First-principles data

Formula & Symmetry & System & measured & Theory & Remark & Calculated least direct gap [eV] \\
\hline
Tl₆SI₄ & P4/mnc & r2SCAN+rVV10 optimized structure & band gap = 2.04 eV & evGW0 & - & 2.71 \\
cubic BAs & F4̄3m & - & smallest direct gap = 4.12 eV (298 K, ellipsometry) & hybrid DFT (HSE06) & - & 4.13 \\
BaH₂ & Pnma & - & - & AM05 & - & 3.23 \\
gahnite (Al₂ZnO₄) & - & using the r²SCAN-relaxed structure & - & an optimally tuned hybrid with spin-orbit coupling & - & 7.53 \\
ZnEr₂BaO₅ & Pnma & - & - & r2SCANh & 4f levels left out & 4.52 \\
Hg₃Tl₂S₄ & C2/c & - & - & rVV10 & - & 1.50 \\
eulytite-type Bi₄Ge₃O₁₂ & - & using the r²SCAN-relaxed structure & band gap = 4.1 eV (eulytite, 298 K, approximate value) & DD-RSH-CAM with spin-orbit coupling & - & 5.69 \\
Rb3Ta2AsS11 & Cc & on the r2SCAN+rVV10 structure & optical gap = 2.21 eV (powder, electronic absorption spectroscopy) & hybrid DFT (HSE06) & - & 2.85 \\
In₂Ba₂Se₅ & Pbca & - & - & B3LYP & - & 2.55 \\
TaTl₃S₄ & I4̄3m & r2SCAN+rVV10 optimized structure & band gap = 2.6 eV & hybrid DFT (HSE06) & - & 3.27 \\
alpha-Fe₂O₃ & R3̄c & - & smallest direct gap = 2.58 eV (corundum, photoelectrochemical spectral response) & revTPSS & - & 0.82 \\
rutile-type OsO₂ & - & - & - & hybrid DFT (HSE06) & - & 0.50 \\
Co₂SiO₄ & Pnma & - & - & hybrid DFT (HSE06) & - & 4.24 \\
Ba2BiInSe5 & Cmc21 & on the r2SCAN+rVV10 structure & - & GLLB-SC & - & 2.27 \\
spinel Fe₂CdO₄ & - & - & Fe2CdO4 (alloy, Fd-3m): smallest direct gap = 2.1 eV (film, 130 nm, optical absorption) & hybrid DFT (HSE06) & - & 3.45 \\
Ta2NiS5 & Cmcm & - & optical gap = 0.27 eV (for direct transitions, at an unstated temperature, by infrared spectroscopy, on a single crystal) & r2SCAN0 & - & 1.39 \\
BaGa4Se7 & Pc & on the r2SCAN+rVV10 structure & band gap = 2.64 eV & DD-RSH-CAM with spin-orbit coupling & - & 3.00 \\
Ti3O5(OH)2 & C2/m & - & Ti3O5(OH)2 (layered trititanate, C2/m): band gap = 3.65 eV (nanostructure, UV-vis diffuse reflectance) & HSE06+D3 & - & 4.96 \\
NaCl-type LaP & - & - & - & r2SCAN0 & - & 1.29 \\
erlichmanite (OsS₂) & - & using the r²SCAN-relaxed structure & - & G0W0@r2SCAN & - & 0.80 \\
ferroelectric NbLiO₃ & - & - & smallest direct gap = 4.3 eV (single crystal, 298 K, direct transition) & HSE06+D3 & - & 5.25 \\
WCl6 & R-3 & - & - & rVV10 & - & 1.53 \\
K₂Mn(SO₄)₂·2H₂O & P1̄ & - & - & AM05 & - & 2.51 \\
defect chalcopyrite Ga₂CdS₄ & I4̄ & using the r²SCAN-relaxed structure & smallest direct gap = 3.44 eV (optical absorption) & evGW0 & - & 3.88 \\